Experimentally, HfO2 (phase not stated) has a band gap of 6.0 eV (gate dielectric). Within DD-RSH-CAM with spin-orbit coupling, OII-hafnium dioxide is found to have a theoretical energy gap of 5.60 eV.
FeNiPt2 in P4/mmm was studied in r²SCAN, where its maximum local magnetic moment equals 3.30 μ_B, its saturation magnetisation μ_0M_s equals 1.04 T, its magnitude of the spin polarization at the Fermi level equals 68 % and its E(lowest non-FM order) − E(FM) equals 20.4 meV per magnetic atom.
Li2AlBTe4 in Pc was studied in B3LYP, where its magnetization M equals 0.00 Bohr magnetons per atom.
Within r2SCAN, from the optical spectrum, Cu$_3$Ge$_{15}$O$_{26}$ in P1, #1 is found to have a Drude plasma energy ħω_p of 1.11 eV.
Ba5Sr2La6Mg16Au18Te13 in P4/mmm (wavelength: 633, thickness: 10) was studied in r2SCAN, from the optical spectrum, where its Drude plasma energy ħω_p equals 3.97 eV.
The (001) surface of ThAsS in P4/nmm was studied in r2SCAN+rVV10, where its surface energy γ equals 0.77 J/m^2.
Within r²SCAN, MnNaTe$_2$ in P$\bar{3}$m1, #164 is found to have a K$_0$ of 35 GPa.
Within HSE06 with independent particles, tetragonal ZrOS in P4/nmm (wavelength: 193) is found to have an absorption coefficient α at λ = 193 nm from the HSE06 band structure of 133.38 per μm and an electronic dielectric constant ε$_∞$ (HSE06, IPA) of 8.00.
chalcopyrite SnBeP$_2$ was studied in HSE06, where its volume equals 19.7 Å^3/atom.
Measurements on Bi2TeSe2 (alloy, R-3m) find a band gap of 0.25 eV (ARPES at 10-80 K). Bi2TeSe2 in R3m was studied in HSE06, where its theoretical energy gap equals 1.02 eV.
Within Boltzmann equation in PET-MAD, on a structure that the potential relaxed and DFT didn't, YHfONS in P3m1 (temperature: 300) is found to have an average lattice thermal conductivity at 300 K from the Boltzmann transport equation with a machine-learned potential of 12.16 W/mK, a κ$_{ph}$ at 300 K along the most thermally conductive direction, from the BTE using a machine learning potential (MLP) of 14.47 W/mK, a lattice thermal conductivity along the least conductive direction at 300 K (BTE, machine-learned potential) of 7.54 W/mK, a max-to-min anisotropy ratio of the phonon thermal conductivity at 300 K from BTE calculations with a machine-learned force field of 1.92, a mean lattice contribution to the thermal conductivity at 300 K with all elements monoisotopic (Boltzmann equation, machine-learnt potential) of 12.25 W/mK and a mean ratio of phonon linewidth to phonon frequency at 300 K from the Boltzmann equation with MLIP force constants of 1.10 %.
cubic barium zirconium oxide (wavelength: 243, thickness: 2000, diameter: 80, bias: 5, gap: HSE06, bands: semilocal) was studied in a photodiode's simulation (drift-diffusion, with HSE06's gap and AMSET on r2SCAN's bands), where its photodiode 3 dB bandwidth equals 1.91 GHz, its quantum efficiency under 243 nm illumination equals 100 %, its efficiency-bandwidth product equals 1.91 GHz and its saturation current density J$_{sat}$ equals 1131.5 A/cm².
Within a model fitted to full electron-phonon transport (PBEsol, on bands fitted to HSE06's), Zn$_3$CdSe$_4$ in P6$_3$mc, #186 (carriers: electrons) is found to have an n-type PF_max (averaged over directions, model fitted to full electron-phonon matrix elements) of 5.7 μW/(cm K²).
Within r²SCAN, NbMg$_3$NaAs$_4$ in P$\bar{4}$3m, #215 is found to have a volume of 27.9 Å^3/atom.
Na$_2$As in I4/mcm, #140 was studied in r²SCAN, where its crystallographic density D$_x$ equals 2.58 g/cm^3, its formation energy with respect to competing phases equals 113 meV per atom, its E$_{coh}$ per atom equals 2.11 eV atom⁻¹ and its electronic DOS g(E$_F$) equals 0.37 per eV per atom.
Be$_9$Ag$_2$S$_{10}$ in P$\bar{4}$m2, #115 was studied in r²SCAN, where its volume equals 14.9 Å^3/atom.
MgTe$_2$ (magnesium ditelluride) in Pnnm, #58 was studied in r2SCANh, where its theoretical smallest direct gap equals 1.59 eV, its crystallographic density D$_x$ equals 5.09 g/cm^3 and its formation energy with respect to competing phases equals 40 meV per atom.
Within r²SCAN, Tc$_7$N in R$\bar{3}$, #148 (spin-orbit: if heavy) is found to have an ω$_{log}$ (r2SCAN, with any SOC correction) of 19.1 meV, a clean-limit λ$_L$ (r2SCAN, SOC-corrected where applicable) of 57 nm, a r2SCAN superconducting coherence length in the clean limit, including any spin-orbit correction of 20 nm, a spread of the SC gap Δ(k) over the FS (r2SCAN, incl. any SOC correction) of 19 % and a λ$_{ep}$⟨(ħω)²⟩ in r²SCAN, including any correction for spin–orbit coupling of 490 meV².
Within Boltzmann equation in PET-MAD, on a structure that the potential relaxed and DFT didn't, MgZnS2 in P-4m2 (temperature: 300) is found to have an average lattice thermal conductivity at 300 K from the Boltzmann transport equation with a machine-learned potential of 21.01 W/mK, a κ$_{ph}$ at 300 K along the most thermally conductive direction, from the BTE using a machine learning potential (MLP) of 23.12 W/mK, a lattice thermal conductivity along the least conductive direction at 300 K (BTE, machine-learned potential) of 16.80 W/mK, a max-to-min anisotropy ratio of the phonon thermal conductivity at 300 K from BTE calculations with a machine-learned force field of 1.38, a mean lattice contribution to the thermal conductivity at 300 K with all elements monoisotopic (Boltzmann equation, machine-learnt potential) of 22.26 W/mK and a mean ratio of phonon linewidth to phonon frequency at 300 K from the Boltzmann equation with MLIP force constants of 0.82 %.
Within a photodiode's simulation (drift-diffusion, with HSE06's gap and AMSET on r2SCAN's bands), CdSiO$_3$ (cadmium metasilicate) in I4$_1$/a, #88 (wavelength: 248, thickness: 2000, diameter: 80, bias: 5, gap: HSE06, bands: semilocal) is found to have a photodiode 3 dB bandwidth of 0.81 GHz, a quantum efficiency under 248 nm illumination of 71 %, an efficiency-bandwidth product of 0.57 GHz and a saturation current density J$_{sat}$ of 279.0 A/cm².
Within r²SCAN, Mg$_2$Si$_2$As$_3$P in C2, #5 is found to have a shear modulus G of 34 GPa and a Young's modulus of 87 GPa.
Ti$_6$HfBa$_7$O$_{21}$ in R3, #146 was studied in r²SCAN, where its static relative permittivity equals 44.0.
CaN$_4$ in I4/mmm, #139 was studied in r²SCAN, where its theoretical energy gap equals 0.00 eV.
The (102) surface of In4As3Te in I-42m was studied in r2SCAN+rVV10, where its work function Φ equals 4.07 eV.